Calculated properties

monoclinic Hf₂S₃ [#12] / optPBE-vdW / calculated VBM–CBM gap: 0.00 eV
rhombohedral Ga₇P₆Sb [#160] / PET-OMat-S (machine-learned potential) / modulus of rigidity (Hill average): 40.74 GPa / Hill Young's modulus EH: 101.8 GPa / C11: 126.9 GPa / C12: 38.03 GPa / C13: 35.28 GPa / C33: 140.1 GPa
hexagonal ZrAgSn [#189] / WC (remark: doubtful) / density of states N(E) averaged over approximately EF ± 0.2 eV: 0.608 states/eV per atom
tetragonal GaBP₂ [#115] / GGA-PBEsol (remark: doubtful: the gap is so narrow that the bands may be inverted) / directional harmonic mean hole mass ⟨1/mh*⟩⁻¹: 0.237 m₀
Ga2Se2S [R3m] / vdW-DF-cx (remark: doubtful: the cells may differ in a second way, such as a distortion that only some of them made, so their differences needn't come from the stated change) / directional harmonic mean hole mass ⟨1/mh*⟩⁻¹: 0.700 m₀ / modulus of rigidity (Hill average): 18.81 GPa / Hill Young's modulus EH: 49.21 GPa / C11: 99.54 GPa / C12: 45.00 GPa
tetragonal TaMnNiRh [#119], -0.75% uniaxial strain along [001] / r²SCAN / calculated VBM–CBM gap: 0.00 eV
Ca2MgSi2O7 [P-421m] / TM / V/N: 12.7 Å3/atom [experimental value: volume 12.81 Å³/atom (297 K, diffraction)]
triclinic In₂AlGaSe₄ [#1] / r²SCAN / directional harmonic mean hole mass ⟨1/mh*⟩⁻¹: 0.306 m₀